Compound & Space group & Case & Method & Remark & Result & experiment \\
\hline
IrPt & R-3m & neutral platinum vacancy defect, 32-atom cell, Pt-rich & LDA & - & defect formation energy 1.1 eV & - \\
Pb2HfTiO6 & Pmm2 & neutral oxygen vacancy defect (next to 1 Hf and 1 Ti), 40-atom cell & HSE & - & calculated widest gap near the Fermi level 1.670 eV; calculated gap between filled and empty levels 1.604 eV & - \\
Pb2WMoO8 & C2 & indium atom occupying a lead lattice site (site 1 of 2), 1 in 4 & GGA-PBE & - & net spin moment of the cell 1 μB & - \\
D019 WCo3(0001) surface & P63/mmc & 8.1 Å film & GGA-PBEsol & - & surface energy 3.2 J/m2 & - \\
BiSbTe3 & R3m & freestanding sheet, 1 layer & PBEsol+D3(BJ) & doubtful & ionization energy 5.1 eV & - \\
CsSbP2O8 & P-3 & neutral P vacancy, 36-atom cell & PBEsol+D3 & - & calculated gap between filled and empty levels 1.031 eV & - \\
In2Ga2AlP5(010) surface & Cm & 7.9 Å film & GGA-PBEsol & - & surface energy 0.8 J/m2 & - \\
Heusler TiRu2Al & Fm-3m & (110) surface, 6.4 Å film & r²SCAN & - & work function 4.6 eV & - \\
WGeSi & Cm & antimony atom occupying a germanium lattice site (site 3 of 5), 6.67% Sb & r²SCAN & - & density of states within about 0.4 eV of the Fermi level 0.162 states/eV per atom & - \\
In3Sb3SeTe4S4 & Cm & - & PBE+D3(BJ) & - & mean distance from Te to its 3 nearest neighbours 2.938 Å; mean distance from S to its 3 nearest neighbours 2.728 Å & - \\
Si2N2O & Cmc21 & - & HSE06@PBE & - & calculated band gap 6.6 eV & - \\
SnSi3Ge4 & Cm & neutral Ge vacancy (site 6 of 8), 48-atom cell & GGA-PBE & doubtful: the moment doesn't fit the electron count, so bands are partly filled on this k-mesh & calculated gap between filled and empty levels 0.000 eV & - \\
In(0001) surface & P63/mmc & 19.0 Å film & PBEsol+SOC & - & work function 3.9 eV & In (I4/mmm): work function = 4.12 eV \\
HfPt2SeS4Te & Cm & - & r²SCAN+D3(BJ) & - & mean distance from Se to its 3 nearest neighbours 2.518 Å; mean distance from S to its 3 nearest neighbours 2.443 Å & - \\
AgHg3Li12 & Pm-3m & - & PW91 & - & energy of formation -0.3 eV/atom & - \\
chalcopyrite AgInTe2 & - & - & r²SCAN & - & volume 34 Å³/atom & volume = 33.02 Å³/atom (diffraction) \\